Simulation summary

We ran r2SCAN meta-GGA on Ga substituting for Mg in dolomite-type MgCdC2O6 (space group R-3) (1 in 4) and found that its lattice parameter along the a axis is 4.793 Å, its c lattice constant is 15.78 Å, its ⟨dNN⟩ (dopant site, 6-fold coordination) is 1.995 Å and its relative change in mean atomic volume is 1.422 %.
We ran GGA-PBEsol on neutral antisite carbon on the aluminum sublattice (site 3 of 4) in Al8BC5 (space group No. 166) (42-site supercell, all Δμ = 0 relative to the elemental phases) and found that its formation enthalpy is 2.9 eV.
When the (10-11) face of rhombohedral trinickel disulfide (thickness t = 12.0 Å) is calculated with GGA-PBE (remark: doubtful: it includes the strain energy of another functional's geometry), the specific surface energy is 0.6 J/m2.
When the (010) face of BaPbSn2S4 (barium lead tin sulfide) (space group No. 12) (thickness t = 6.3 Å) is calculated with GGA-PBEsol, the specific surface energy is 0.5 J/m2.
When the (101) face of ordered Mg2Si0.5Ge0.5 (space group No. 123) (thickness t = 14.5 Å) is calculated with MACE-MPA-0+D3(BJ) (machine-learned potential), the specific surface energy is 0.9 J/m2.
When a neutral interstitial lithium atom in lanthanum chromium oxide (space group No. 167) (30-site supercell, all Δμ = 0 relative to the elemental phases) is calculated with GGA-PBE, the formation enthalpy is 2.5 eV.
We ran r2SCAN meta-GGA on the (11-20) face of delafossite PdCoO2 (space group No. 166) (thickness t = 7.0 Å) and found that its D(E) averaged from about 0.2 eV below to about 0.2 eV above EF is 0.273 states/eV per atom.
When an atomically thin sheet of GeBiSbTe4 (space group No. 160) (1-layer-thick film) is calculated with rev-vdW-DF2 (remark: doubtful), the CBM depth below vacuum is 5.0 eV.
When SnWS2Se2 (space group No. 187) is calculated with r²SCAN+rVV10, the cell volume per atom is 21 Å³/atom.
When an atomically thin sheet of boron nitride (space group No. 187) (1-layer-thick film) is calculated with DFT-LDA, the CBM depth below vacuum is 1.7 eV. As measured, BN (cubic, F-43m) has an electron affinity of -0.3 eV.
When In2Ga3As2N3 (space group No. 5) is calculated with GGA-PBEsol, the highest zone-center phonon frequency of the computed cell is 570.5 cm-1 and the ΔE_mix vs. C2 In2Ga3As5 and C2 In2Ga3N5 is 130.0 meV per atom.
We ran PET-OMat-S (machine-learned potential) on ordered W0.5Mo0.5Sb (space group No. 187) and found that its cell volume per atom is 20 Å³/atom.
We ran PBE+D3(BJ) on a neutral missing sulfur atom (site 1 of 3) in ordered MoS1.5Te0.5 (space group No. 156) (calculated in a cell of 24 atoms) and found that its calculated E_gap (HOMO-LUMO) is 0.047 eV.
We ran SevenNet-0 (machine-learned potential) on CsKZnS2O6 (space group No. 160) and found that its arithmetic mean of the Voigt and Reuss shear moduli is 18.01 GPa, its E_Hill is 46.57 GPa, its highest zone-center phonon frequency of the computed cell is 911.3 cm-1, its ν_VRH is 0.293, its speed of sound (longitudinal, polycrystalline) is 4.051 km/s and its S-wave velocity of the polycrystalline material is 2.193 km/s.
We ran GGA-PBE on the (11-20) surface of Hg2STe (space group R3m) (4.3 Å film) and found that its specific surface energy is 0.1 J/m2.
When Sb2Se3 (space group Pnma) is calculated with PET-OMAD-S+D3(BJ) (machine-learned potential), the cell volume per atom is 25 Å³/atom. Measurements on it find a volume of 26.92 Å³/atom (diffraction).
We ran vdW-DF-cx on the (10-10) face of ordered Mg0.5Zn0.5Se (space group No. 186) (thickness t = 3.5 Å) and found that its ionisation energy is 6.0 eV.
When CoAgCu3 (space group Imm2) is calculated with DFT-LDA, the D(E) averaged from about 0.2 eV below to about 0.2 eV above EF is 0.938 states/eV per atom, the spin polarisation of the electronic states near the Fermi level is -68.32 % and the maximum site-projected spin moment is 1.692 μB.
We ran PBEsol+D3(BJ) on the (100) surface of MgCdSe2 (space group Pmn21) (8.5 Å film) and found that its ionisation energy is 6.1 eV.
We ran GGA-PBEsol on the (11-20) face of MgY2C2 (magnesium yttrium carbide) (space group No. 187) (thickness t = 3.7 Å) and found that its average distance from each atom to its closest neighbor is 2.361 Å, its z_max − z_min of the slab's atomic positions is 3.076 Å and its closest atom–atom distance is 2.232 Å.
When the (10-10) face of Cd3SSe2 (space group No. 164) (thickness t = 3.4 Å) is calculated with optB88-vdW, the ionisation energy is 4.8 eV.
When CuSnO2 (space group P4mm) is calculated with PBE+D3(BJ), the D(E) averaged from about 0.2 eV below to about 0.2 eV above EF is 0.452 states/eV per atom and the mean magnitude of the group velocity on the Fermi surface is 3.311 10⁵ m/s.
When tin replacing indium (next to 4 As) in In2Ga4P3As3 (space group No. 156) (sublattice concentration 1/6) is calculated with DFT-LDA (remark: doubtful), the total magnetic moment per cell is 0.226 μB and the maximum site-projected spin moment is 0.038 μB.
We ran PBE+D3(BJ) on CuAl2S4 (copper aluminum sulfide) (space group No. 160) and found that its formation energy per atom is -0.8 eV/atom.
When intermetallic TiAl5 (space group No. 189) is calculated with GGA-PBE, the crystallographic density Dx is 3.059 g cm⁻³, the average distance from each atom to its closest neighbor is 2.838 Å, the lattice parameter along the a axis is 4.949 Å, the c lattice constant is 4.677 Å, the mean bond length at the Ti site for 12-fold coordination is 2.854 Å and the mean bond length at the Al site for 12-fold coordination is 2.861 Å.
When the (010) face of intermetallic Ru2Pt (space group No. 71) (thickness t = 5.7 Å) is calculated with BLYP, the electron work function is 4.4 eV.
We ran DFT-LDA on an atomically thin sheet of ordered Bi2S1.5Te1.5 (space group No. 12) (1-layer-thick film) (remark: doubtful: it includes the strain energy of another functional's geometry) and found that its formation energy per atom is -0.3 eV/atom.
When an atomically thin sheet of CdI2-type hafnium diselenide (4-layer stack) is calculated with PBE+D3(BJ), the ionisation energy is 5.4 eV.
We ran r2SCAN meta-GGA on the (010) face of ordered Ta0.25Nb0.75O2 (space group No. 65) (thickness t = 7.0 Å) and found that its average distance from each atom to its closest neighbor is 1.944 Å, its z_max − z_min of the slab's atomic positions is 6.518 Å and its closest atom–atom distance is 1.878 Å.
When bismuth replacing platinum in NbPt2Se6 (niobium platinum selenide) (space group No. 164) (doped with 25% bismuth) is calculated with GFN1-xTB (tight binding), the D(E) averaged from about 0.4 eV below to about 0.4 eV above EF is 0.864 states/eV per atom.
We ran r2SCAN meta-GGA on the (0001) face of corundum-type indium(III) oxide (space group No. 167) (thickness t = 7.3 Å) and found that its average distance from each atom to its closest neighbor is 2.067 Å, its z_max − z_min of the slab's atomic positions is 4.948 Å and its closest atom–atom distance is 1.990 Å.
We ran PBE+D3 on the (0001) surface of LiAg2 (space group P-3m1) (6.8 Å film) and found that its D(E) averaged from about 0.2 eV below to about 0.2 eV above EF is 0.313 states/eV per atom.